DFT results

compound	space group	case	experiment	functional	remark	result
hexagonal CeLiGe	#194	-	-	PBEsol+SOC	-	D(E) averaged from about 0.2 eV below to about 0.2 eV above EF 2.428 states/eV per atom; largest local magnetic moment (spin contribution) 0.557 μ_B; maximum absolute site-resolved orbital moment m_orb 0.451 μ_B
cubic TaMn4Os	#216	-	-	DFT-PBEsol	-	formation energy from the elements -0.19 eV/atom
orthorhombic GaAlO3	#31	-	GaAlO3 (alloy, R-3c): band gap 6.45 eV (film, XPS energy-loss onset)	BLYP	-	theoretical smallest direct gap 2.208 eV
tetragonal strontium aluminum niobate (Sr2AlNbO6)	#87	-	-	SCAN	doubtful	formation energy from the elements -3.39 eV/atom
tetragonal TiCuAu	#107	-	-	DFT-HSE06	-	magnetic moment 0.20 μB/atom
cubic V2Rh	#227	-	-	DFT-HSE06	-	incompressibility 235 GPa
cubic ordered CdTe0.25Se0.75	#215	-	-	DFT-PBEsol	-	atomic volume 29.7 Å³ per atom
L12 VPd3	-	+2.4% biaxial strain in the (111) plane, other dimensions held	-	WC	not the ground state	magnetic moment 0.32 μB/atom
tetragonal ordered Sc0.5Ga0.5N	#129	-	-	DFT-HSE06	-	theoretical smallest direct gap 1.497 eV
Mg2Cd2Sn2Se5S	Cm	-	-	DFT-PBEsol	-	transverse elastic wave velocity in the polycrystal 2.259 km s⁻¹; θD from elastic constants 265.6 K
orthorhombic Fr2Se2S	#36	-	-	DFT-PBEsol	-	atomic volume 37.8 Å³ per atom
hexagonal Sr3ZnGa3Si2	#189	-	-	DFT-HSE06	doubtful: it includes the strain energy of another functional's geometry	formation energy from the elements -0.32 eV/atom
tetragonal Ag2ZnGeS4	#121	-	-	DFT-HSE06	-	θD from elastic constants 263.8 K
Ca2Pd2Ru2Si3Ge	C2	-	-	DFT-r2SCAN	-	atomic volume 17.2 Å³ per atom
orthorhombic TaNb4Mo	#65	-	-	PET-OMAD-S (machine-learned potential)	-	atomic volume 17.1 Å³ per atom
monoclinic TaNbRuCu	#10	-	-	DFT (LDA)	-	formation energy from the elements -0.04 eV/atom